Q: What does PBEsol+D3(BJ) give for CsRbAu2Te2Se4 (#5)?
A: The energy of formation is -0.4 eV per atom.

Q: What does MACE-MPA-0 (machine-learned potential) give for Au3Ag4 (#71) (+2.4% uniaxial strain along [010])?
A: The lowest optical phonon at the zone centre (negative if imaginary) is 29.67 cm⁻¹.

Q: What does DFT-r2SCAN give for chalcopyrite MgSnAs2 (I-42d)?
A: The energy of formation is -0.4 eV per atom.

Task: estimate the DFT-HSE06 result for LiNi7 (#225) (on the lattice of PtNi7).
Answer: calculated band gap 0.0 eV

Q: What does DFT-PBEsol give for ScAsO3 (#160)?
A: The mean electron mass is 1.08 electron masses.

Q: What does DFT-PBEsol give for InAlN2 (#31) (+0.8% uniaxial strain along [010])?
A: The energy relative to the unstrained cell is 0.548 meV/atom and the uniaxial stress, positive in tension is 1.867 GPa.

Q: What does MS-PBEl give for TaMo3Au2 (Amm2)?
A: The energy of formation is 0.0 eV per atom.

Task: estimate the rev-vdW-DF2 result for 2Ha-TaSe2.
Answer: volume 23 Å³ per atom
Experimentally, it has a volume of 21.58 Å³/atom (diffraction).

Q: What does PET-MAD-S 1.6 (machine-learned potential) give for Sr2PtPd3 (#166) (+1.6% biaxial strain in the (10-10) plane) (remark: without LO-TO splitting)?
A: The top optical phonon is 206 cm⁻¹.

Q: What does DFT-r2SCAN give for Ca2Ga4Se3S5 (#6)?
A: The mean distance from S to its 2 nearest neighbours is 2.299 Å and the mean distance from Se to its 2 nearest neighbours is 2.410 Å.

Task: estimate the PET-OMat-S (machine-learned potential) result for CsPN2 (#227).
Answer: volume 14 Å³ per atom

Task: estimate the SevenNet-l3i5 (machine-learned potential) result for BaScHg2Al2 (#164).
Answer: lowest optical phonon at the zone centre (negative if imaginary) 52.58 cm⁻¹

Task: estimate the DFT-HSE06 result for SnGeSi3 (R3m).
Answer: calculated smallest direct gap 0.354 eV

Task: estimate the BEEF-vdW result for wurtzite ZnTe (#186).
Answer: volume 30 Å³ per atom
In the lab, it shows a volume of 27.59 Å³/atom (diffraction).

Task: estimate the revPBE0 result for AgZnAsS4 (#82).
Answer: calculated smallest direct gap 3.590 eV

Task: estimate the DFT (LDA) result for CaZn2SnSi (I-4m2).
Answer: calculated band gap 0.0 eV